Within PBE+U, LuNiP (F-43m) is found to have a frequency of the lowest Γ-point optical mode (negative values denote imaginary frequencies) of 183.3 1/cm.
In experiments on Li2Ga (Cmcm), the formation enthalpy is -73.8 kJ/mol (by direct reaction calorimetry). Within PET-OMat-S (machine-learned potential), Li2Ga (P-62m) is found to have an enthalpy of formation of -0.24 eV atom⁻¹.